Simulation summary

| Formula | Symmetry | Case | Functional | Remark | Result | observed |
|---|---|---|---|---|---|---|
| tetragonal NaAlSi | P4/nmm, #129 | +0.5% biaxial strain in the (110) plane | PET-OMat-S (machine-learned potential) | - | lowest ω_opt(Γ) (< 0 if imaginary) 111.3 cm^-1 | - |
| WP | P63mc | - | RPBE | - | volume per atom 17 Å³ per atom | WP (Pnma): volume 14.39 Å³/atom (diffraction) |
| orthorhombic PdCo2Ni | Pmm2, #25 | - | DFT (PBE) | - | net spin moment 1.2 Bohr magnetons per atom | - |
| rhombohedral Li2CoMn3O8 | R-3m, #166 | +2% uniaxial strain along [11-20] | DFT (PBE) | - | volume per atom 10 Å³ per atom | - |
| monoclinic TiSiO4 | P2, #3 | -3% biaxial strain in the (100) plane | B3LYP | - | calculated electronic band gap 6.0 eV | - |
| monoclinic ordered Ga0.5Al0.5As | Cm, #8 | - | DFT (PBEsol) | - | conduction-band effective mass 0.09 m_0 | - |
| orthorhombic Sn2ZrHfO6 | Pmm2, #25 | - | r2SCAN meta-GGA | - | calculated electronic band gap 1.6 eV | - |
| orthorhombic NbVO5 | Pmn21, #31 | - | DFT (PBE) | doubtful | unit-cell edge length b 4.126 angstrom | - |